With DFT (LDA), we obtain for C$_{2}$CrTa$_{2}$ (R-3m) (AFM, alternating (11-20) planes) a net magnetic moment of 0.00 μB/atom.
Calculations on Cr$_{2}$F$_{3}$O$_{9}$V$_{4}$ (Amm2) with DFT-r2SCAN yield a net magnetic moment of 0.61 μB/atom.
With DFT-PBE, we obtain for La$_{2}$ScV (Pmm2) a net magnetic moment of 0.56 μB/atom.
Calculations on AlCr$_{2}$CuSe$_{6}$ (R3) with DFT-PBEsol yield a net magnetic moment of 0.46 μB/atom.
With DFT-PBE, we obtain for LaPdFeGe2 (F222) a net magnetic moment of 0.00 μB/atom.
With DFT-PBE, we obtain for C$_{4}$CrTaV$_{2}$ (C2/m) a net magnetic moment of 0.15 μB/atom.
Calculations on β-iron(II) sulphate (+2% strain applied along the [001] axis) with DFT-PBEsol yield a net magnetic moment of 0.67 μB/atom.
With DFT (LDA), we obtain for MnFeGa2F10 (C2/m) a net magnetic moment of 0.64 μB/atom.
With DFT-PBE, we obtain for Nb7Co6B2C6 (P6/m) a net magnetic moment of 0.04 μB/atom.
Calculations on Heusler GeMnRh$_{2}$ (Fm-3m) with DFT-PBEsol yield a net magnetic moment of 1.18 μB/atom. Experiment gives GeMnRh2 (Fm-3m) a saturation moment per atom of 1.155 μB (saturation magnetisation).
Calculations on strontium chromium rhenium oxide (Sr$_{2}$CrReO$_{6}$) (Fm-3m) with PW91 (remark: doubtful) yield a net magnetic moment of 0.10 μB/atom. As measured, Sr2CrReO6 (Fm-3m) has a saturation moment per atom of 0.129 μB (film, magnetometry).
Calculations on NiPt (Imm2) with rSCAN yield a net magnetic moment of 0.60 μB/atom. Measurements on Ni0.5Pt0.5 (alloy, Fm-3m) find a saturation moment per atom of 0.22 μB (average moment per atom).